First-principles data

- caesium triborate [No. 19]: r2SCAN0 formation energy from the elements -2.64 eV per atom
- Eu2W3O12 [C2/c]: HSE06, corrected for spin-orbit coupling formation energy from the elements -2.47 eV per atom
- CsBi3Se5 (cesium bismuth selenide) [No. 62]: revTPSS formation energy from the elements -0.64 eV per atom
- C15 GdRh2: r2SCAN+rVV10 formation energy from the elements -0.73 eV per atom [lab value: formation enthalpy = -196.2 kJ/mol, or -0.6778 eV/atom (powder, direct synthesis calorimetry)]
- orthorhombic heptachromium tricarbide: BLYP formation energy from the elements -0.01 eV per atom [lab value: formation enthalpy = -149.2 kJ/mol (298 K, adiabatic oxygen combustion calorimetry)]
- MnNi intermetallic [No. 123]: rVV10 formation energy from the elements -0.14 eV per atom
- FeSi-type cobalt monosilicide: DFT (r2SCAN) formation energy from the elements -0.47 eV per atom [lab value: formation enthalpy = -24 kcal/mol (FeSi type)]
- hexagonal pentatitanium trisilicide: RPBE formation energy from the elements -0.75 eV per atom [lab value: formation enthalpy = -138 kcal/mol, or -0.748 eV/atom (298 K)]
- T′-phase neodymium copper oxide: DFT (LDA) formation energy from the elements -2.86 eV per atom
- KSb (potassium antimonide) [No. 14]: SCAN formation energy from the elements -0.52 eV per atom [lab value: formation enthalpy = -82.42 kJ/mol (298.15 K, National Bureau of Standards selected value)]
- monoclinic lanthanum orthovanadate: SCAN formation energy from the elements -3.32 eV per atom
- chalcanthite (CuSO4·5H2O): revTPSS formation energy from the elements -0.91 eV per atom [lab value: formation enthalpy = -2279.7 kJ/mol for CuSO4(H2O)5 (chalcanthite, 298 K)]
- fluorite-type praseodymium dihydride: MS2 formation energy from the elements -0.72 eV per atom [lab value: formation enthalpy = -208 kJ/mol]
- BaCuB2O5 [No. 5]: HSEsol formation energy from the elements -2.38 eV per atom
- NaSmP2S6 [No. 14]: vdW-DF3-opt2 formation energy from the elements -0.98 eV per atom
- K2Sn2S5 (potassium tin sulfide) [No. 15]: hybrid DFT (HSE06) formation energy from the elements -0.83 eV per atom
- erbium trichloride [No. 12]: DFT-PBE formation energy from the elements -2.35 eV per atom [lab value: formation enthalpy = -995 kJ/mol]
- laurite (ruthenium(IV) sulfide): revTPSS formation energy from the elements -0.52 eV per atom [lab value: formation enthalpy = -47 kcal/mol (298 K)]
- B2 titanium nickelide [No. 221]: BLYP formation energy from the elements -0.39 eV per atom [lab value: formation enthalpy = -68 kJ/mol (B2)]
- scandium trichloride [No. 148]: LAK formation energy from the elements -2.52 eV per atom [lab value: formation enthalpy = -925.1 kJ/mol (298 K)]
- Ba2CuTeO6 [No. 12]: SCAN formation energy from the elements -2.04 eV per atom
- cubic niobium-three-tin: SCAN formation energy from the elements -0.27 eV per atom [lab value: NbSn0.3333 (alloy, Pm-3n): formation enthalpy = -21.59 kJ/mol (298 K, Knudsen effusion mass spectrometry at high temperature)]
- Ru2TiSi [Fm-3m]: vdW-DF2 formation energy from the elements -0.69 eV per atom
- EuZn2P2 (europium zinc phosphide) [No. 164]: revPBE+D3 formation energy from the elements -0.75 eV per atom